Nb2MnAl5 (P-4m2, tetragonal)
functional: r²SCAN
calculated bandgap energy: 0.0 eV

B2N2Se (P2, monoclinic)
functional: HSE
calculated bandgap energy: 2.4 eV

aluminum nitride (AlN) (P42/mnm, tetragonal)
functional: HSE
calculated bandgap energy: 5.2 eV
observed: AlN (wurtzite, P63mc): band gap = 6.2 eV (298 K)

Ca2SnS4 (Cmmm)
functional: r2SCAN+rVV10
calculated bandgap energy: 1.4 eV
observed: Ca2SnS4 (orthorhombic): band gap = 2.32 eV

Cs2AgW(SH)S4 (Pmm2)
functional: HSE
calculated bandgap energy: 1.4 eV

TiCrB4 (P6/mmm)
functional: HSE
calculated bandgap energy: 0.0 eV

CoMnO3(OH) (Pmn21, orthorhombic)
functional: HSE
calculated bandgap energy: 2.7 eV

SrTiNb2N5 (Immm, orthorhombic)
functional: r²SCAN
calculated bandgap energy: 0.0 eV

hexagonal cesium magnesium chloride
functional: HSE
calculated bandgap energy: 6.7 eV
observed: band gap = 8.5 eV

lithium nitrate (LiNO3) (R-3c, rhombohedral)
functional: r²SCAN
calculated bandgap energy: 3.7 eV

niobium oxyphosphate (NbO(PO4)) (P4/n, tetragonal)
functional: HSE
calculated bandgap energy: 5.0 eV

Lu2MgHfO6 (P21/c)
functional: r2SCANh
calculated bandgap energy: 4.3 eV

SrSb2 (P21/m, monoclinic)
functional: r2SCANh
calculated bandgap energy: 0.0 eV

CsNiO2 (I-42d)
functional: HSE
calculated bandgap energy: 3.1 eV

LiBa2InO4 (I-4, tetragonal)
functional: r2SCANh
calculated bandgap energy: 4.1 eV

TiTa3O6 (R-3, rhombohedral)
functional: r2SCAN+U
calculated bandgap energy: 0.7 eV